{"compound": "TlNbO4", "space_group": "Pnc2", "system": "fixed InNbO4 cell", "method": "DD-RSH-CAM", "calculated E_g (direct) [eV]": 4.604}
{"compound": "Hf3N4", "space_group": "R-3m", "method": "PBEsol", "volume [Å3/atom]": 11.7, "experiment": "Hf3N4 (I-43d): volume 10.75 Å³/atom (diffraction)"}
{"compound": "AuInTe2", "space_group": "P1", "system": "+1.6% isotropic strain within the (001) plane", "method": "r2SCAN+SOC", "calculated E_g (direct) [eV]": 1.009}
{"compound": "Al2In2P3Sb", "space_group": "Pmm2", "method": "HISS+SOC", "CBM effective mass [m_0]": 0.28}
{"compound": "RbMgAsBrCl5", "space_group": "P1", "method": "r2SCAN", "volume [Å3/atom]": 30.7}
{"compound": "ScInTeS5", "space_group": "P1", "method": "HSE06", "volume [Å3/atom]": 29.4}
{"compound": "Mg3HgIr2Cu6", "space_group": "R3m", "method": "r2SCAN", "crystal density [g cm⁻³]": 9.832, "mean NN distance [Å]": 2.582, "a-axis length [Å]": 4.843, "lattice constant c [Å]": 25.92, "average bond length from Mg to its 16 closest atoms [Å]": 2.959, "average bond length from Hg to its 16 closest atoms [Å]": 2.970}
{"compound": "YZrZn6", "space_group": "P-6m2", "method": "r2SCAN+D3(BJ)-ATM", "ΔH_f [eV atom⁻¹]": -0.33}
{"compound": "CrIr3", "space_group": "P2/m", "method": "LDA", "remark": "not the ground state; doubtful: it includes the strain energy of another functional's geometry", "ΔH_f [eV atom⁻¹]": -0.07}
{"compound": "TlZnF3", "space_group": "Pm-3m", "method": "PBEsol", "volume [Å3/atom]": 13.9}
{"compound": "TiZrSn2Bi2", "space_group": "P4mm", "method": "HSE06", "single-crystal elastic constant C33 [GPa]": 173.6, "single-crystal elastic constant C44 [GPa]": 53.37, "polycrystalline Poisson's ratio ν (Hill average)": 0.227, "speed of sound (longitudinal, polycrystalline) [km s⁻¹]": 4.242, "transverse elastic wave velocity in the polycrystal [km s⁻¹]": 2.520, "θ_D from elastic constants [K]": 289.3}
{"compound": "MgF2", "space_group": "Pa-3", "method": "PET-OMAD-S (machine-learned potential)", "remark": "without LO-TO splitting", "top zone-centre optical mode [cm^-1]": 452, "experiment": "MgF2 (rutile, P42/mnm): highest zone-centre phonon 511.2 cm⁻¹ (single crystal, 300 K, Raman spectroscopy)"}
{"compound": "Rb2LiIrBr6", "space_group": "P-3m1", "method": "r2SCAN", "volume [Å3/atom]": 30.5}
{"compound": "ZrAg2In", "space_group": "P2/m", "method": "PBEsol", "remark": "without LO-TO splitting", "top zone-centre optical mode [cm^-1]": 182}
{"compound": "ordered Sn0.5Si0.125Ge0.375", "space_group": "Cm", "system": "[001] axis strained uniaxially by +1%", "method": "PBEsol", "volume [Å3/atom]": 28.3}
{"compound": "quaternary Heusler MnCoNiSn", "space_group": "F-43m", "method": "PBEsol", "remark": "without LO-TO splitting", "top zone-centre optical mode [cm^-1]": 236}